Simulation summary

At the HLE17 level, InBi [P4/nmm] (+2.25% shear strain between [100] and [001]) shows a calculated E_gap of 0.0 eV.
At the HISS level, FeMnB₂ [Amm2] shows an average volume per atom of 9 Å^3/atom.
At the mBEEF level, In₄GeBi₂S [I4̄2m] shows an E_f of -0.1 eV per atom.
At the GW (G0W0@r²SCAN) level, ordered Ga₀.₂₅Al₀.₇₅N [P4̄3m] (-0.75% (001) biaxial strain) shows a calculated E_gap of 5.0 eV. Experiment gives Ga0.25Al0.75N (alloy, wurtzite, P63mc) a band gap of 5.25 eV (film, 300 K, deep-UV photoluminescence).
According to WC, HgZn₄SeTe₄ [I4̄] has a conduction-band effective mass of 0.06 m_0.
At the DFT (r2SCAN) level, AuKRbAs [Amm2] shows a frequency of the lowest Γ-point optical mode (negative values denote imaginary frequencies) of 41.21 1/cm.
According to r²SCAN+SOC, Ba2Zn4Bi3P [C222] (-1.5% biaxial strain in the (001) plane) has an average volume per atom of 26 Å^3/atom.
According to hybrid DFT (HSE06), Pb₄Se₂STe [Cm] (uniaxial [001] strain of -1%) has a calculated minimum direct band gap of 0.918 eV.
At the DFT (PBEsol) level, Na2LiInCl6 [R3] shows a calculated E_gap of 3.9 eV.
At the r²SCAN+D3(BJ) level, rhombohedral Bi₂Te₃ [R3̄m] (under 6 GPa) (remark: without LO-TO splitting) shows an ω_max(Γ) of 159 1/cm. Experimentally, Bi2Te3 (rhombohedral, R-3m) at ambient pressure has a highest zone-centre phonon of 133 cm⁻¹ (300 K, Raman).
According to OFR2, CdZn₃Be₄Se₈ [P1] has a conduction-band effective mass of 0.19 m_0.
According to DFT (PBEsol), AlRh₃La₂ [R3̄m] has a bulk modulus B of 125 GPa.